First-principles data

## Gd2Co7-type Y₂Ni₇
r²SCAN results
bulk modulus: 150 GPa

## Sr(VO)2(PO4)2 (space group Fdd2)
derived from the RPA on the spins' coupling (on r2SCAN+U's orbitals) results
remark: too small to rank the orders
lead of the best antiparallel order over parallel spins by the RPA: 0.5 meV per magnetic atom

## Ta3Sb (space group Pm-3n)
r²SCAN results
shear modulus: 91.8 GPa
Young's modulus: 239 GPa

## P₄N₄F₈ (space group P2₁/c, monoclinic)
diffusion Monte Carlo on cohesion (with LDA's fixed nodes, against r2SCAN+rVV10) results
correction by diffusion Monte Carlo to the cohesive energy: -0.11 eV per atom

## VTc2Ge (space group Fm-3m)
r²SCAN results
shear modulus: 112 GPa
Young's modulus: 295 GPa

## Li5Fe7O12 (space group C2)
the RPA on the spins' coupling (on r2SCAN+U's orbitals) results
lead of parallel spins by the RPA: -43 meV per magnetic atom

## Pd₈PbH₄ (space group I4/mmm, tetragonal)
r²SCAN results
volume: 11.7 Å³/atom

## shandite-type Pd₃Pb₂S₂
r²SCAN results
calculated band gap: 0.00 eV

## AgCd₂InSe₄ (space group I-42m, tetragonal)
HSE06 results
calculated band gap: 1.19 eV

## Ti₃NbIn₂N₂ (space group P3m1, trigonal), (01-11)-oriented surface
r²SCAN results
surface energy: 1.62 J/m2

## monoclinic AgO
r²SCAN results
density: 7.60 g/cm³
energy above competing phases: -34 meV/atom
cohesive energy: 3.01 eV/atom
experiment: density 7.483 g/cm³ (298 K)

## Sr₃AlO₄F (space group I4/mcm, tetragonal)
r²SCAN results
shear modulus: 61 GPa
Young's modulus: 153 GPa

## BeAl₂SiN₄ (space group I-42m, tetragonal), (101)-oriented surface
r²SCAN results
surface energy: 3.06 J/m2

## RbTbO2 (space group R-3m)
HSE06 under pressure (with r2SCAN+rVV10's cells and pressures) results
remark: 4f levels left out
least direct HSE06 gap's slope with the logarithm of the volume: -0.07 eV

## Ca₂GaGeN (space group P2₁/m, monoclinic), (10-1)-oriented surface
r²SCAN results
surface energy: 0.89 J/m2

## NiTaO₄ (space group Cmmm, orthorhombic)
r²SCAN results
formation energy: -2.16 eV/atom

## Au2GaAlS4 (space group I-4), (110) surface
r²SCAN results
remark: perhaps lowered by a distortion
surface energy: 0.23 J/m2

## NbV₂C (space group Cmcm, orthorhombic), (041)-oriented surface
r²SCAN results
surface energy: 2.92 J/m2

## MnFeAl (space group P63/mmc)
r²SCAN results
calculated band gap: 0.00 eV

## W₂TeSe₃ (space group P3m1, trigonal)
r2SCAN+rVV10 results
density: 9.29 g/cm³
energy above competing phases: 32 meV/atom
cohesive energy: 5.02 eV/atom

## CaV₂O₅ (space group Pmmn, orthorhombic)
r²SCAN results
formation energy: -2.92 eV/atom

## AgCd2GaS4 (space group Pmn21)
r2SCAN+rVV10 results
volume: 23.1 Å³/atom
experiment: volume 23.30 Å³/atom (293 K, diffraction)

## FeNbTe3 (space group P21/m)
r2SCAN+rVV10 results
formation energy: -0.36 eV/atom

## Li₂MnGeO₄ (space group Pmn2₁, orthorhombic)
r2SCAN+U results
net moment per magnetic atom with spins free to turn: 0.00 μB

## CaVO2 (space group R-3m)
r2SCAN+U results
net magnetic moment: 0.00 μB/atom

## Y₂CuS (space group Cmcm, orthorhombic)
r²SCAN results
density: 5.27 g/cm³
energy above competing phases: -13 meV/atom
cohesive energy: 5.05 eV/atom
states at Fermi level: 0.50 per eV per atom

## Ca₂PtSi₂ (space group Immm, orthorhombic), (001)-oriented surface
r²SCAN results
work function: 2.32 eV

## Mg₂MnWO₆ (space group R3, rhombohedral)
r2SCAN+U results
shear modulus: 69 GPa
Young's modulus: 178 GPa

## spinel ZnIn₂O₄, (310)-oriented surface
r²SCAN results
remark: may be polar
surface energy: 1.34 J/m2

## Co₂Mn₃O₈ (space group Pmn2₁, orthorhombic)
PBEsol+DMFT at 600 K results
magnetic ions' share of the states at the poorer edge of the gap by DMFT, taken as 0 if there is no gap or a wide band sets it: 28 %

## ScMn₂B (space group Cmcm, orthorhombic)
r²SCAN results
shear modulus: 92 GPa
Young's modulus: 205 GPa

## Ba₂IrO₅ (space group Pnma, orthorhombic), (101)-oriented surface
r2SCAN+rVV10 results
surface energy: 0.76 J/m2